Zn8FeGa3O9N3 (P1, No. 1) by r2SCAN meta-GGA => bulk modulus B0 155 GPa
Li2VF6 (C2/m, No. 12) by r2SCAN meta-GGA => bulk modulus B0 44 GPa
Hf4AsN4Te (Pmmm, No. 47) by r2SCAN meta-GGA => bulk modulus B0 122 GPa
InRh12Sb10Se13 (P1) by r²SCAN+rVV10 => bulk modulus B0 127 GPa
LTT La2NiO4 by r²SCAN+U => bulk modulus B0 137 GPa
Hf5Ga2C3 (R-3m, No. 166) by r2SCAN meta-GGA => bulk modulus B0 161 GPa
CdTe (Pbca, No. 61) by r²SCAN+rVV10 => bulk modulus B0 13 GPa; vs experimental value: CdTe (zincblende, F-43m): bulk modulus 42 GPa (powder, high-pressure XRD)
Mg17OsS18 (P4/mmm, No. 123) by r²SCAN+rVV10 => bulk modulus B0 85 GPa
Y2Ni2O7 (Fd-3m, No. 227) by r²SCAN+U => bulk modulus B0 207 GPa
SrHf3N4 (R-3m) by r2SCAN meta-GGA => bulk modulus B0 214 GPa
H2SiCO (Cmc21, No. 36) by r²SCAN+rVV10 => bulk modulus B0 28 GPa
Ga3VO7 (R3m, No. 160) by r2SCAN meta-GGA => bulk modulus B0 153 GPa
K2LiAlAs2 (P-4m2, No. 115) by r²SCAN+rVV10 => bulk modulus B0 33 GPa
KCuPtS3 (P63/mcm, No. 193) by r2SCAN meta-GGA => bulk modulus B0 59 GPa
Nd2ThPt2 (C2/m, No. 12) by r2SCAN meta-GGA => bulk modulus B0 66 GPa
β-GeSe2 (P21/c, No. 14) by r²SCAN+rVV10 => bulk modulus B0 14 GPa
Rb2Hf4Zr2C3O6 (P21/c, No. 14) by r2SCAN meta-GGA => bulk modulus B0 111 GPa
HgZn3S4 (Pmn21, No. 31) by r²SCAN+rVV10 => bulk modulus B0 76 GPa
LaPt2Si2 (P4/nmm) by r2SCAN meta-GGA => bulk modulus B0 152 GPa
K2CaOsO6 (Fm-3m) by r²SCAN+U => bulk modulus B0 91 GPa
BaGe2 (P4332, No. 212) by DFT (PBEsol) => bulk modulus B0 48 GPa
Sr32RhSn16 (Im-3m, No. 229) by r2SCAN meta-GGA => bulk modulus B0 27 GPa
CdVO3 (P21/c, No. 14) by r²SCAN+U => bulk modulus B0 205 GPa
Hf7Nb2N9 (Fm-3m, No. 225) by DFT (PBEsol) => bulk modulus B0 292 GPa
Tc6Ni3Pd5 (P-6, No. 174) by r2SCAN meta-GGA => bulk modulus B0 243 GPa
NiCo3Sn6Te6 (P1) by r2SCAN meta-GGA => bulk modulus B0 76 GPa
Ba2Bi (I4/mmm) by r²SCAN+rVV10 => bulk modulus B0 24 GPa
TaNbS (P4/nmm, No. 129) by r2SCAN meta-GGA => bulk modulus B0 74 GPa
CsY3Ge5 (Cmcm, No. 63) by DFT (PBEsol) => bulk modulus B0 44 GPa
Ge2MoO7 (Cm, No. 8) by r2SCAN meta-GGA => bulk modulus B0 15 GPa
Cu2VO4 (I41/amd, No. 141) by r²SCAN+U => bulk modulus B0 87 GPa
MgSiN2 (Pmc21, No. 26) by r2SCAN meta-GGA => bulk modulus B0 186 GPa; vs experimental value: MgSiN2 (Pna21): bulk modulus 184 GPa (powder)